First-principles data

VMg₃O₄ (Pm3̄m) / harmonic phonons (r2SCAN+U, with PBEsol+U's Born charges) / softest zone-centre optic mode frequency (r²SCAN+U, negative when imaginary): 245 cm⁻¹ / highest Γ-point phonon frequency without LO-TO splitting (r2SCAN+U): 535 cm⁻¹ / minimum phonon frequency over cell-doubling q-points calculated with r2SCAN+U (negative values indicate imaginary modes): 181 cm⁻¹ / wavenumber of the largest imaginary mode at the r²SCAN+U level (written as negative, 0 if absent): 0 cm⁻¹ / highest r2SCAN+U phonon frequency: 685 cm⁻¹ / ⟨ωph⟩ (r2SCAN+U): 383 cm⁻¹
GaFeBi₂O₆ (Pc) / harmonic phonons (r2SCAN+U, with PBEsol+U's Born charges) / softest zone-centre optic mode frequency (r²SCAN+U, negative when imaginary): 53 cm⁻¹ / highest Γ-point phonon frequency without LO-TO splitting (r2SCAN+U): 674 cm⁻¹ / minimum phonon frequency over cell-doubling q-points calculated with r2SCAN+U (negative values indicate imaginary modes): 38 cm⁻¹ / wavenumber of the largest imaginary mode at the r²SCAN+U level (written as negative, 0 if absent): 0 cm⁻¹ / highest r2SCAN+U phonon frequency: 674 cm⁻¹ / ⟨ωph⟩ (r2SCAN+U): 301 cm⁻¹
TiBO₃ (C2/c) / harmonic phonons (r2SCAN+U, with PBEsol+U's Born charges) / softest zone-centre optic mode frequency (r²SCAN+U, negative when imaginary): 213 cm⁻¹ / highest Γ-point phonon frequency without LO-TO splitting (r2SCAN+U): 1225 cm⁻¹ / minimum phonon frequency over cell-doubling q-points calculated with r2SCAN+U (negative values indicate imaginary modes): 130 cm⁻¹ / wavenumber of the largest imaginary mode at the r²SCAN+U level (written as negative, 0 if absent): 0 cm⁻¹ / ω_max (r2SCAN+U): 1380 cm⁻¹ / ⟨ωph⟩ (r2SCAN+U): 542 cm⁻¹
CrLi₃F₆ (P2₁/c) / harmonic phonons (r2SCAN+U, with PBEsol+U's Born charges) / softest zone-centre optic mode frequency (r²SCAN+U, negative when imaginary): 36 cm⁻¹ / highest Γ-point phonon frequency without LO-TO splitting (r2SCAN+U): 589 cm⁻¹ / minimum phonon frequency over cell-doubling q-points calculated with r2SCAN+U (negative values indicate imaginary modes): 41 cm⁻¹ / wavenumber of the largest imaginary mode at the r²SCAN+U level (written as negative, 0 if absent): 0 cm⁻¹ / highest r2SCAN+U phonon frequency: 669 cm⁻¹ / ⟨ωph⟩ (r2SCAN+U): 315 cm⁻¹
WTi₂O₆ (P3̄1m) / harmonic phonons (r2SCAN+U, with PBEsol+U's Born charges) / softest zone-centre optic mode frequency (r²SCAN+U, negative when imaginary): 58 cm⁻¹ / ⟨ωph⟩ (r2SCAN+U): 377 cm⁻¹ / zero-point vibrational energy (ZPVE) calculated with r2SCAN+U: 70.2 meV/atom / highest r2SCAN+U phonon frequency: 735 cm⁻¹ / harmonic volumetric phonon heat capacity ρc_v at 298 K calculated with r²SCAN+U: 2.91 MJ/(m³·K)
almandine garnet Al₂Fe₃Si₃O₁₂, element: Fe / harmonic phonons (r2SCAN+U, with PBEsol+U's Born charges) / softest zone-centre optic mode frequency (r²SCAN+U, negative when imaginary): 103 cm⁻¹ / highest Γ-point phonon frequency without LO-TO splitting (r2SCAN+U): 1040 cm⁻¹ / minimum phonon frequency over cell-doubling q-points calculated with r2SCAN+U (negative values indicate imaginary modes): 96 cm⁻¹ / wavenumber of the largest imaginary mode at the r²SCAN+U level (written as negative, 0 if absent): 0 cm⁻¹ / highest r2SCAN+U phonon frequency: 1040 cm⁻¹ / ⟨ωph⟩ (r2SCAN+U): 465 cm⁻¹
rutile CrO2 (P42/mnm) / r2SCAN+U, harmonic / softest zone-centre optic mode frequency (r²SCAN+U, negative when imaginary): 154 cm⁻¹ / highest Γ-point phonon frequency without LO-TO splitting (r2SCAN+U): 681 cm⁻¹ / minimum phonon frequency over cell-doubling q-points calculated with r2SCAN+U (negative values indicate imaginary modes): 119 cm⁻¹ / wavenumber of the largest imaginary mode at the r²SCAN+U level (written as negative, 0 if absent): 0 cm⁻¹ / highest r2SCAN+U phonon frequency: 683 cm⁻¹ / ⟨ωph⟩ (r2SCAN+U): 420 cm⁻¹ [experiment: highest zone-centre phonon 682 cm⁻¹ (polarized Raman spectroscopy)]
CuLiO₂ (I4₁/amd) / r2SCAN+U+rVV10, harmonic / softest zone-centre optic mode frequency (r²SCAN+U, negative when imaginary): 213 cm⁻¹ / highest Γ-point phonon frequency without LO-TO splitting (r2SCAN+U): 555 cm⁻¹ / minimum phonon frequency over cell-doubling q-points calculated with r2SCAN+U (negative values indicate imaginary modes): 142 cm⁻¹ / wavenumber of the largest imaginary mode at the r²SCAN+U level (written as negative, 0 if absent): 0 cm⁻¹ / highest r2SCAN+U phonon frequency: 590 cm⁻¹ / ⟨ωph⟩ (r2SCAN+U): 371 cm⁻¹
V₂Sm₂O₇ (Fd3̄m) / harmonic phonons (r2SCAN+U, with PBEsol+U's Born charges) / softest zone-centre optic mode frequency (r²SCAN+U, negative when imaginary): -413 cm⁻¹ / highest Γ-point phonon frequency without LO-TO splitting (r2SCAN+U): 710 cm⁻¹ / minimum phonon frequency over cell-doubling q-points calculated with r2SCAN+U (negative values indicate imaginary modes): -488 cm⁻¹ / wavenumber of the largest imaginary mode at the r²SCAN+U level (written as negative, 0 if absent): -488 cm⁻¹ / highest r2SCAN+U phonon frequency: 727 cm⁻¹
NiLiO₂ (I4₁/amd) / r2SCAN+U, harmonic / softest zone-centre optic mode frequency (r²SCAN+U, negative when imaginary): 181 cm⁻¹ / highest Γ-point phonon frequency without LO-TO splitting (r2SCAN+U): 567 cm⁻¹ / minimum phonon frequency over cell-doubling q-points calculated with r2SCAN+U (negative values indicate imaginary modes): -240 cm⁻¹ / wavenumber of the largest imaginary mode at the r²SCAN+U level (written as negative, 0 if absent): -240 cm⁻¹ / highest r2SCAN+U phonon frequency: 575 cm⁻¹ [experiment: NiLiO2 (R-3m): highest zone-centre phonon 545 cm⁻¹ (powder, Raman scattering)]
Ba3Mn7O10 (Pmmm), element: O / harmonic phonons (r2SCAN+U, with PBEsol+U's Born charges) / softest zone-centre optic mode frequency (r²SCAN+U, negative when imaginary): 43 cm⁻¹ / highest Γ-point phonon frequency without LO-TO splitting (r2SCAN+U): 560 cm⁻¹ / minimum phonon frequency over cell-doubling q-points calculated with r2SCAN+U (negative values indicate imaginary modes): 23 cm⁻¹ / wavenumber of the largest imaginary mode at the r²SCAN+U level (written as negative, 0 if absent): 0 cm⁻¹ / highest r2SCAN+U phonon frequency: 566 cm⁻¹ / ⟨ωph⟩ (r2SCAN+U): 249 cm⁻¹